DFT results

As measured, unstrained SiO2 (P41212) has a volume of 14.27 Å³/atom (diffraction). PET-OMAD-S (machine-learned potential) gives low cristobalite (SiO₂) (biaxial ε_∥ = +0.75%, (001) plane) a volume of 15.1 Å³/atom.
PBE predicts that AlB2-type TaB₂ (P6/mmm, no. 191) (biaxially strained by +1.5% in the (0001) plane, cell otherwise fixed) (remark: without LO-TO splitting) has a highest zone-center phonon of 738 cm-1.
Measurements on unstrained Cu2SnS3 (Cc) find a volume of 20.06 Å³/atom (293 K, diffraction). LDA gives monoclinic Cu₂SnS₃ (Cc, no. 9) (uniaxial strain ∥ [010]: -1.6%) a volume of 18.8 Å³/atom.
HSE06@PBE predicts that tetragonal MgTaNbO₆ (P4̄2₁m, no. 113) (uniaxially strained by -2.4% along [001], zero transverse strain) has a calculated band gap of 4.41 eV.
PBE gives CrCdSTe (P3m1) a density of states within about 0.2 eV of the Fermi level of 0.556 states/eV per atom, a mean Fermi velocity of 3.456 10⁵ m/s, a spin polarisation near the Fermi level of 0.59 % and a largest spin moment on one atom of 2.980 μB.
LDA predicts that orthorhombic Mo₂S₃Te (Imm2, no. 44) has a formation energy of -0.92 eV/atom.
PBEsol gives trigonal Fe₃Mn₆GeSi₂ (P3̄m1, no. 164) (biaxial ε_∥ = -2.25%, (0001) plane) a density of states within about 0.4 eV of the Fermi level of 0.954 states/eV per atom, a spin polarisation near the Fermi level of 8.78 %, a largest spin moment on one atom of 1.972 μB and a mean in-plane stress, positive in tension of -13.70 GPa.
Experiment gives AgAl (R-3m) a volume of 17.18 Å³/atom (diffraction). MACE-MPA-0 (machine-learned potential) predicts that trigonal AgAl (P3m1, no. 156) has a volume of 16.9 Å³/atom.
LDA predicts that an atomically thin sheet of ZrS₂ (uniaxially strained by +1% along a shortest lattice vector) has an energy relative to the unstrained cell of 0.706 meV/atom and a uniaxial stress, positive in tension of 0.767 N/m.
HSE06+D3(BJ)-ATM gives hexagonal Mg₄As₂Te (P6̄m2, no. 187) a calculated smallest direct gap of 1.617 eV.
MACE-MPA-0 (machine-learned potential) predicts that rhombohedral GePb₄ (R3̄m, no. 166) has an elastic constant C44 of 5.54 GPa.
PBEsol+SOC gives orthorhombic Ca₂Mg₂HfScGe₄ (Amm2, no. 38) a calculated band gap of 0.00 eV.
PBE gives Ag3Cd (Pnnm) (+1% biaxial strain in the (100) plane) a volume of 19.0 Å³/atom.
HSE06 gives trigonal YSc₅N₆ (P3̄m1, no. 164) a calculated smallest direct gap of 1.878 eV.
PBE predicts that tetragonal Ba₂ZrHfO₆ (P4/mmm, no. 123) (remark: doubtful: it includes the strain energy of another functional's geometry) has a formation energy of -3.36 eV/atom.
PBEsol gives orthorhombic Co₂Pt₃PdSi₃ (Amm2, no. 38) (uniaxial strain ∥ [100]: +2.25%) (remark: doubtful) a lattice constant b of 10.92 Å, a lattice constant c of 6.244 Å, a shortest distance from Pd to its first shell of neighbours of 2.342 Å, a longest distance from Pd to its first shell of neighbours of 2.390 Å and a mean transverse strain of -0.858 %.
LDA predicts that trigonal Al₃P₂As (P3m1, no. 156) has a bulk modulus of 84 GPa.
PBEsol predicts that tetragonal HfTiNb₂O₈ (I4̄2m, no. 121) has a volume of 10.4 Å³/atom.
rev-vdW-DF2 predicts that monoclinic WGeSiO₆ (P2, no. 3) (under 9 GPa pressure) has a volume of 13.5 Å³/atom.
When unstrained InS (orthorhombic, Pnnm) is measured, the electron mass is 0.4 m_e. WC predicts that InS (C2/m) (+1% biaxial strain in the (001) plane) has an electron effective mass of 0.25 m_e.
LDA predicts that an atomically thin sheet of CrCl₃ has a largest spin moment on one atom of 3.062 μB.
PBEsol predicts that hcp Fe (P6₃/mmc, no. 194) (biaxially strained by +1.5% in the (0001) plane, cell otherwise fixed) has a density of states within about 0.2 eV of the Fermi level of 1.247 states/eV per atom, a mean Fermi velocity of 3.626 10⁵ m/s, an energy relative to the unstrained cell of 10.11 meV/atom and a mean in-plane stress, positive in tension of 10.81 GPa.
r2SCAN+rVV10 predicts that monoclinic MnPS₄ (C2/m, no. 12) has a magnetic moment of 0.67 μB/atom.
WC gives SrGaAl2Si (P-3m1) a density of states within about 0.2 eV of the Fermi level of 0.309 states/eV per atom.
PET-OMat-S (machine-learned potential) gives monoclinic Sc₂Ti₂O₇ (C2/m, no. 12) (biaxial ε_∥ = +1.5%, (010) plane) a volume of 13.6 Å³/atom.
PBEsol predicts that orthorhombic AgCuCd (Imma, no. 74) has a longest distance from Ag to its first shell of neighbours of 3.072 Å.
r2SCAN gives rhombohedral Ni₂FeNbO₆ (R3, no. 146) a magnetic moment of 0.50 μB/atom.
r2SCAN predicts that LaIr3 (R-3m) (at 12 GPa) has a change in volume of -5.116 %.
PBEsol gives rock-salt VN (Fm-3m) (remark: without LO-TO splitting) a highest zone-center phonon of 391 cm-1.
r2SCAN predicts that trigonal AgInAsCl (P3m1, no. 156) (biaxial ε_∥ = -1%, (0001) plane) has a strain normal to the (0001) plane of 0.859 %.
PET-OMAD-S+D3(BJ) (machine-learned potential) predicts that trigonal Zn₆SeTe₅ (P3m1, no. 156) (uniaxial strain ∥ [11̄00]: +1%) has an energy relative to the unstrained cell of 0.539 meV/atom and a uniaxial stress, positive in tension of 0.658 GPa.
PBEsol gives rhombohedral CaMgS₂ (R3̄m, no. 166) a formation energy of -1.83 eV/atom.